DFT results

Within rev-vdW-DF2, Pb at the Li position (Pb_Li) in LiNb₃O₈ (lithium triniobate) (Cmcm) (1 in 4) (remark: doubtful: it includes the strain energy of another functional's geometry) is found to have an energy of substitution of 1.99 eV.
Within HSE, a CoTi₂Ge₂(100) slab (P4/mbm) (12.1 Å film) is found to have a calculated energy gap of 0.00 eV.
Within GGA-PBEsol, Ta₅WTiC₇ (R3m) is found to have an elastic tensor component C33 of 572.1 GPa, an elastic tensor component C44 of 264.8 GPa and a Poisson's ratio (Voigt–Reuss–Hill average) of 0.228.
CuAsTe₃ (Cmc2₁) was studied in GGA-PBEsol, where its average volume per atom equals 27.3 Å³ per atom.
an IrRh₂CoAl₄(11-20) slab (R-3m) (4.2 Å film) was studied in SevenNet-0 (machine-learned potential), where its surface formation energy equals 1.91 J/m2.
an YZr₅Zn₆(001) slab (Immm) (14.1 Å film) was studied in GGA-PBEsol, where its work function equals 4.18 eV.
The (110) surface of Fe3Co3Ni (I4mm) (8.7 Å film) was studied in r²SCAN, where its work function equals 4.39 eV.
Within r²SCAN+rVV10, As at the S position (As_S) (next to 4 Zn) in Mg₃Zn₄S₂Se₅ (R3m) (1 in 6) is found to have a net magnetic moment of the simulation cell (spin only) of 1 Bohr magnetons and a highest spin moment of any atom of 0.331 Bohr magnetons.
Within PET-OMat-S (machine-learned potential), neutral K in an interstitial position (Kᵢ) in Cu₃AsS₄ (P-43m) (32-atom cell, from the pure elements) is found to have a formation energy of 1.01 eV.
Zr₂Pt₂Ga (C2/c) was studied in HSEsol, where its calculated energy gap equals 0.00 eV.
Within PBEsol+DMFT, Zr₃MnAl₃Si₂ (P-62m) is found to have a largest screened d-shell local moment in the paramagnetic phase of 0.439 Bohr magnetons, a max. instantaneous d moment of 2.009 Bohr magnetons and a mass enhancement m*/m of 1.167.
Within HSE12+SOC, a W₃MoCr₂(110) slab (P4/mmm) (4.3 Å film) is found to have a calculated energy gap of 0.00 eV.
Cr₂HfZrN₄ (R3m) was studied in MACE-MPA-0 (machine-learned potential), where its G_VRH equals 107.6 GPa, its isotropic Young's modulus in the Voigt–Reuss–Hill (VRH) scheme equals 278.4 GPa, its elastic tensor component C11 equals 373.1 GPa, its elastic tensor component C12 equals 162.8 GPa, its elastic tensor component C13 equals 151.5 GPa and its elastic tensor component C33 equals 347.0 GPa.
Within MS0, a GaAl₅(11-20) slab (P-6m2) (7.1 Å film) is found to have a calculated energy gap of 0.00 eV.
Within r²SCAN, Sn at the In position (Sn_In) in Y₃IrPdAgIn₃ (P3) (1 in 9) is found to have an energy of substitution of -0.17 eV.
CrAu₈ (I4/mmm) was studied in r²SCAN+rVV10 (remark: doubtful: it includes the strain energy of another functional's geometry), where its heat of formation equals -0.03 eV per atom.
The (0001) surface of Ag3Ga2 (R-3) (10.7 Å film) was studied in MS-PBEl, where its work function equals 3.89 eV.
Within r²SCAN, a MgAg₂Zn(110) slab (Fm-3m) (11.3 Å film) is found to have a density of electronic states g(E) within roughly 0.2 eV on either side of the Fermi level of 0.363 states/eV per atom.
Zr substituting for Ga in GaS (R-3m) (1 in 14) was studied in HSE06+D3(BJ) (remark: doubtful), where its calculated largest Eg near the Fermi energy equals 0.859 eV. Experimentally, GaS (3-layer polytype, R-3m) has a band gap of 2.55 eV (film, room-temperature photoluminescence).
Within rVV10, a freestanding sheet of TiCl₂ (titanium(II) chloride) (R3m) (4 layers) is found to have an effective mass of electrons of 1.43 m_0.
Within WC, a Mg₃PtAu₂(110) slab (P4/mmm) (6.7 Å film) is found to have a work function of 3.85 eV.
A neutral vacancy on the Al sublattice (V_Al) in WMnFeAl (F-43m) (32-atom cell, from the pure elements) was studied in HSE (remark: doubtful: it includes the strain energy of another functional's geometry), where its formation energy equals 1.39 eV.
Cd at the In position (Cd_In) in InBr (indium monobromide) (Cmcm) (1 in 12) was studied in GGA-PBEsol, where its unit-cell edge length a equals 4.543 Å, its unit-cell edge length b equals 12.00 Å, its unit-cell parameter c equals 4.333 Å, its mean distance between the dopant and its 9 nearest neighbours equals 3.280 Å and its change in average atomic volume equals -2.444 %.
a hexagonal close-packed aluminium(10-11) slab (6.5 Å film) was studied in r²SCAN+D3(BJ)-ATM, where its density of electronic states g(E) within roughly 0.2 eV on either side of the Fermi level equals 0.409 states/eV per atom.
Within PBEsol+D3, K₃RbGe₂I₈ (Amm2) (remark: doubtful: it includes the strain energy of another functional's geometry) is found to have a heat of formation of -1.47 eV per atom.
Within HISS, a Ni₃Cu(010) slab (C2/m) (3.7 Å film) (remark: doubtful: the run may have ended in a false, metastable or unconverged electronic or spin state) is found to have a density of electronic states g(E) within roughly 0.2 eV on either side of the Fermi level of 0.164 states/eV per atom, a near-EF spin polarization of 1.87 % and a highest spin moment of any atom of 1.021 Bohr magnetons.
Bi2Te2O7 (C2/m) was studied in DD-r²SCANH, where its calculated energy gap equals 4.27 eV.
P substituting for O in Mg3ZnO4 (P-43m) (1 in 16) was studied in RS-DDH (remark: doubtful: the run may have ended in a false, metastable or unconverged electronic or spin state), where its calculated largest Eg near the Fermi energy equals 1.977 eV, its calculated E_gap (HOMO-LUMO) equals 0.000 eV and its highest spin moment of any atom equals 0.352 Bohr magnetons.
Within GGA-PBEsol, a film, in (111) orientation, of YbPb₃ (about 8 Å thick, with Pd for the outermost Pb) (remark: doubtful: the average over energy may be far from the value at the Fermi level itself, and can even change the other way) is found to have a density of electronic states g(E) within roughly 0.2 eV on either side of the Fermi level of 3.729 states/eV per atom.
The neutral Cu self-interstitial (Cuᵢ) in CuSO₃ (C2/m) (30-atom cell) was studied in HSE03 (remark: doubtful: the run may have ended in a false, metastable or unconverged electronic or spin state), where its calculated largest Eg near the Fermi energy equals 1.613 eV, its calculated E_gap (HOMO-LUMO) equals 0.000 eV, its net magnetic moment of the simulation cell (spin only) equals 0.001 Bohr magnetons and its highest spin moment of any atom equals 0.649 Bohr magnetons.
Within r²SCAN, Pb at the Ge position (Pb_Ge) in Ti₂TaGe (P4/mmm) (1 in 8) is found to have an energy of substitution of 1.53 eV.
As at the O position (As_O) in VOF₂ (vanadium(IV) oxyfluoride) (P2₁/c) (1 in 8) was studied in PBEsol+U, where its net magnetic moment of the simulation cell (spin only) equals 11 Bohr magnetons and its highest spin moment of any atom equals 1.946 Bohr magnetons.